According to GGA-PBEsol, a 2D slab of ordered AlSe₀.₅S₀.₅ (lattice fixed to that of Ga₂SeS) has a lowest zone-center optical phonon frequency (negative if imaginary) of 70.47 1/cm.
At the PBE+D3(BJ) level, ReMoSSe3 (P3m1) shows a density ρ of 8.092 g/cm^3, a ⟨dNN⟩ of 2.477 Å, an a-axis length of 3.239 Å, a lattice constant c of 12.45 Å and an avg. NN distance at the Re site (6 neighbors) of 2.465 Å.
According to GGA-PBEsol, a 2D slab of CuI has a VBM depth below vacuum of 4.69 eV.
At the GGA-PBEsol level, N₃Nb₂ (No. 164) shows a heat of formation of -0.96 eV per atom.
At the GGA-PBEsol level, Ba₂O₆PbZr (No. 123) shows an effective mass of electrons of 0.20 m_e.
According to HSE03, a 2D slab of BiSbSeTe₂ (lattice fixed to that of InSbSeTe₂) has a calculated Eg of 1.07 eV.
In experiments on unstrained LaVO3 (distorted perovskite), the ordered moment is 1.3 μB (for V, 4.2 K, neutron diffraction). According to AM05, LaVO3 (R-3c) (+3% shear strain between [11-20] and [1-100]) has a DOS within ~0.2 eV of EF of 0.545 states/eV per atom, a degree of spin polarisation around EF of 88.09 % and a largest atomic spin magnetic moment of 1.657 μ_B.
At the r²SCAN level, N₂TaV (No. 25) shows a mean atomic volume of 9.7 Å³ per atom.
According to PET-OMat-S (machine-learned potential), CaTe₂Zn (No. 166) has an elastic tensor component C11 of 53.53 GPa, an elastic tensor component C12 of 49.37 GPa, an elastic tensor component C13 of 29.40 GPa, an elastic tensor component C33 of 74.82 GPa and an elastic tensor component C44 of 8.45 GPa.
According to GGA-PBEsol, ordered InP₀.₂₅As₀.₂₅Sb₀.₅ (No. 160) (+1.5% [11̄00]/[0001] shear strain) has a strain energy Es of 0.432 meV per atom and a stress in shear of 0.306 GPa.
At the GGA-PBEsol level, ordered In₁.₅Ga₀.₅NAs (No. 115) (+2% isotropic strain within the (100) plane) shows a lattice constant c of 22.40 Å, a density ρ of 6.095 g/cm^3, a ⟨dNN⟩ of 2.276 Å, a shortest center-to-vertex distance in the N coordination polyhedron of 2.094 Å, a distance from N to its farthest first-shell neighbor of 2.244 Å and a strain component in the direction normal to (100) of -2.486 %.
According to r²SCAN, ScGeSe2I (I-4m2) has a mean atomic volume of 30.4 Å³ per atom.
At the GGA-PBEsol level, AgAsPb (No. 131) shows a heat of formation of 0.22 eV per atom.
As measured, unstrained Pt5Se4 (P21/c) has a volume of 18.35 Å³/atom (diffraction). At the GGA-PBEsol level, Pt5Se4 (P21/c) (-1.5% biaxial strain in the (001) plane) shows a mean atomic volume of 18.1 Å³ per atom.
At the GGA-PBEsol level, B₂Mn (No. 191) (-3% isotropic strain within the (0001) plane) shows a strain component in the direction normal to (0001) of 2.643 %.
At the vdW-DF-C09 level, O₈TiV₃ (No. 10) (under 5 GPa) shows a DOS within ~0.4 eV of EF of 0.468 states/eV per atom, a degree of spin polarisation around EF of 80.35 % and a largest atomic spin magnetic moment of 1.145 μ_B.
According to GGA-PBE, cubic spinel MgO₄V₂ (remark: not the ground state) has a total magnetic moment per atom of 0.57 μB/atom.
According to PBE+D3(BJ), ordered W₀.₅Mo₀.₅SeTe (No. 11) (+1.5% axial strain in the [100] direction) has an a-axis length of 6.352 Å, a lattice parameter b of 3.288 Å, a lattice constant c of 13.19 Å, a density ρ of 8.471 g/cm^3, a ⟨dNN⟩ of 2.611 Å and a shortest center-to-vertex distance in the Se coordination polyhedron of 2.500 Å.
At the PBE0@PBE level, a 2D slab of ordered Hf₀.₅Zr₀.₅S₂ (in-plane strain: -3%, biaxial) shows a calculated smallest direct gap of 2.478 eV.
At the PET-OMat-S (machine-learned potential) level, MoN₆Nb₅ (No. 187) shows a heat of formation of -1.01 eV per atom.
At the GGA-PBEsol level, NbO₈Ta₂V (No. 6) (remark: doubtful: the average over energy may be far from the value at the Fermi level itself, and can even change the other way) shows a DOS within ~0.4 eV of EF of 0.437 states/eV per atom.
At the GGA-PBEsol level, Al3BiAsSb (P3m1) shows a K0 of 54 GPa.
According to PET-OMat-S (machine-learned potential), Sc3BN4 (C2/m) has a mean atomic volume of 10.4 Å³ per atom.
At the r²SCAN level, Zn2SSe (P3m1) (+3% biaxial strain in the (11-20) plane) shows an a-axis length of 3.974 Å, a lattice constant c of 19.75 Å, a density ρ of 4.579 g/cm^3, a ⟨dNN⟩ of 2.400 Å, a shortest center-to-vertex distance in the Se coordination polyhedron of 2.441 Å and a distance from Se to its farthest first-shell neighbor of 2.507 Å.
According to GGA-PBE, SnGe2SiO8 (Pmmm) (+1% uniaxial strain along [010]) has a distance from Si to its farthest first-shell neighbor of 1.882 Å and a mean transverse strain ε_trans of -0.131 %.
At the revTPSS level, Pb3SnZr2O9 (Cmmm) (at 12 GPa) shows a mean atomic volume of 13.3 Å³ per atom.
At the MACE-MPA-0+D3(BJ) (machine-learned potential) level, AgInSTe (No. 9) (P1 ordered phase, 67% dissimilar pairs) shows a relative energy vs. I212121 ordering of -10.52 meV per atom.
Experiment gives In0.75Ga0.25P (P63mc) a band gap of 1.6 eV (nanostructure, 10 K, photoluminescence assigned to band-to-band emission). At the PBE+D3 level, ordered In₀.₇₅Ga₀.₂₅P (No. 215) (uniaxially strained by -3% along [110], zero transverse strain) shows a calculated smallest direct gap of 0.617 eV.
According to DFT-LDA, ordered Ta₀.₅Nb₀.₅Ru₃ (No. 123) (uniaxially strained by +1.5% along [100], zero transverse strain) has a DOS within ~0.2 eV of EF of 1.189 states/eV per atom.
At the PBE+D3(BJ) level, PtSe₂Te₂V (No. 10) (lattice fixed to that of TaPtSe₂Te₂) shows a ⟨dNN⟩ of 2.599 Å and an avg. NN distance at the V site (6 neighbors) of 2.608 Å.
According to vdW-DF-cx, ordered Sr₀.₅Ca₀.₅HfO₃ (No. 123) has a heat of formation of -3.55 eV per atom.
At the GGA-PBE level, ordered Hf₀.₅Zr₁.₅CN (No. 8) shows a mean atomic volume of 12.5 Å³ per atom.